{"formula": "HgZnSSe", "sg": "P3m1", "case": "-3.6% (10-10) biaxial strain", "xc": "MACE-MPA-0 (machine-learned potential)", "E_strain [meV atom⁻¹]": 17.49, "mean in-plane stress σ∥ (positive = tensile) [GPa]": -3.090}
{"formula": "TaSi2C3", "sg": "P3m1", "xc": "rSCAN", "remark": "doubtful: it includes the strain energy of another functional's geometry", "enthalpy of formation [eV/atom]": -0.17}
{"formula": "1T-RhTe2", "case": "-1.2% (0001) biaxial strain", "experiment": "unstrained RhTe2 (Pa-3): volume = 22.27 Å³/atom (diffraction)", "xc": "r2SCAN+rVV10", "mean atomic volume [A^3/atom]": 23.9}
{"formula": "Be2Ru", "sg": "P6_3/mmc", "experiment": "Be2Ru (phase not stated): band gap = 0 eV (a metal, no gap)", "xc": "PW91", "computed band gap [eV]": 0.00}
{"formula": "Ba2ScTaO6", "sg": "P4/mmm", "case": "(110) plane strained biaxially by +1.5%, remaining dimensions unchanged", "xc": "DFT (PBE)", "lowest zone-centre optic mode frequency (negative when imaginary) [cm-1]": -160.7}
{"formula": "CaCdZn2O4", "sg": "Amm2", "xc": "DFT (PBE)", "mass density [g/cm^3]": 4.660, "mean nearest-neighbour distance [Å]": 2.058, "unit cell dimension a [Å]": 3.481, "b-axis lattice constant [Å]": 8.078, "cell length c [Å]": 8.799, "average of the 4 shortest interatomic distances from the Ca site [Å]": 2.240}
{"formula": "VGe3", "sg": "Pm-3n", "xc": "SCAN", "N(E) within ~0.2 eV of EF [states/eV per atom]": 0.512, "spin polarisation in the vicinity of the Fermi level [%]": -5.48, "largest on-site spin moment [Bohr magnetons]": 1.841}
{"formula": "SrPbGeO4", "sg": "P2_12_12_1", "case": "+1.5% (010) biaxial strain", "xc": "PET-MAD-S 1.6 (machine-learned potential)", "mean atomic volume [A^3/atom]": 16.0}
{"formula": "Ru2P", "sg": "Fm-3m", "xc": "optB86b-vdW", "N(E) within ~0.2 eV of EF [states/eV per atom]": 1.259, "mean carrier speed at the Fermi energy [10⁵ m/s]": 4.886}
{"formula": "Fe7Co", "sg": "P-6m2", "case": "external pressure of 4 GPa", "xc": "LDA+SOC", "N(E) within ~0.2 eV of EF [states/eV per atom]": 1.186}
{"formula": "LaScTa2O8", "sg": "Cm", "case": "+1% uniaxial strain along [100]", "xc": "DFT (PBEsol)", "effective mass of electrons [mₑ]": 1.51}
{"formula": "PbAl2SnO6", "sg": "I-42m", "case": "external pressure of 10 GPa", "xc": "PET-OMat-S (machine-learned potential)", "mean atomic volume [A^3/atom]": 10.3}
{"formula": "CdZn4S4Te", "sg": "R3m", "case": "-2% biaxial strain in the (0001) plane", "xc": "Stillinger-Weber (force field)", "E_strain [meV atom⁻¹]": 11.27, "mean in-plane stress σ∥ (positive = tensile) [GPa]": -4.026}
{"formula": "K3As", "sg": "P6_3/mmc", "experiment": "volume = 36.99 Å³/atom (diffraction)", "xc": "PET-OMAD-S+D3(BJ) (machine-learned potential)", "mean atomic volume [A^3/atom]": 33.5}
{"formula": "CsKGe2Br6", "sg": "Pm", "case": "fixed CsRbGe2Br6 cell", "xc": "DFT-LDA", "remark": "doubtful", "reciprocal of the direction-averaged inverse hole effective mass [mₑ]": 2.587}
{"formula": "GaAlSb2", "sg": "Pmn2_1", "xc": "DFT-LDA", "mean atomic volume [A^3/atom]": 28.1}
{"formula": "Sn6C5Ge", "sg": "Pmm2", "xc": "DFT (r2SCAN)", "mass density [g/cm^3]": 6.566, "mean nearest-neighbour distance [Å]": 2.230, "unit cell dimension a [Å]": 3.663, "b-axis lattice constant [Å]": 11.19, "cell length c [Å]": 5.216, "Sn-site bond distance averaged over the first neighbor shell [Å]": 2.217}
{"formula": "rock salt CuCl", "experiment": "CuCl (F-43m): band gap = 3.39 eV (2 K)", "xc": "GW (G₀W₀@PBE)", "computed band gap [eV]": 1.05}
{"formula": "CuSbF4", "sg": "R-3m", "xc": "DFT (r2SCAN)", "enthalpy of formation [eV/atom]": -1.83}
{"formula": "ScGe2SbTe5", "sg": "P3m1", "case": "-1.2% (0001) biaxial strain", "xc": "GW (G₀W₀@PBE)", "computed smallest direct gap [eV]": 0.573}
{"formula": "C5Si", "sg": "P3m1", "case": "-1.5% biaxial strain in the (0001) plane", "xc": "DFT (PBEsol)", "computed band gap [eV]": 0.62}
{"formula": "VW2N3", "sg": "Amm2", "xc": "PET-MAD-S 1.6 (machine-learned potential)", "mean atomic volume [A^3/atom]": 9.7}
{"formula": "WReS2Te2", "sg": "P-6m2", "xc": "optB88-vdW", "N(E) within ~0.2 eV of EF [states/eV per atom]": 0.332}
{"formula": "cubic SrTaO3", "xc": "DFT (PBE)", "isotropic aggregate VP [km/s]": 6.104, "transverse acoustic velocity vT in polycrystalline form [km/s]": 3.216, "θD from elastic constants [K]": 450.2}